Simulation summary

Se4Tl3V (I-43m), -3% biaxial strain in the (001) plane | PBEsol | volume per atom 27 Å³/atom
F3Li2Na (I4/mmm) | PBEsol | volume per atom 10 Å³/atom
AlN4Y3 (R-3m) | PBEsol | volume per atom 13 Å³/atom
phenacite-type trigermanium tetranitride, started as P63/m | PET-OMat-S (machine-learned potential) | volume per atom 13 Å³/atom
ordered Hg0.375Zn0.625S (P3m1), +1% biaxial strain in the (0001) plane | Stillinger-Weber (force field) | volume per atom 22 Å³/atom
niccolite (nickel monoarsenide), at 5 GPa | PBEsol | volume per atom 13 Å³/atom [measured: NiAs (P63/mmc) at ambient pressure: volume = 14.07 Å³/atom (diffraction)]
YBa2Cu3O7 (Pmmm) | PET-OMat-S (machine-learned potential) | volume per atom 14 Å³/atom [measured: volume = 13.24 Å³/atom (diffraction)]
ordered Mg0.5Cd0.5Te (P-4m2) | PBEsol | volume per atom 34 Å³/atom
Be2GeLiSi (P4/nmm) | PET-OMAD-S (machine-learned potential) | volume per atom 14 Å³/atom
Co2Ni2GeSi3 (Pm), +1% uniaxial strain along [001] | PBEsol | volume per atom 12 Å³/atom
Ge7Si5 (C2) | PET-MAD-S 1.6 (machine-learned potential) | volume per atom 22 Å³/atom
In5AlN6 (Pmm2) | MACE-MPA-0 (machine-learned potential) | volume per atom 15 Å³/atom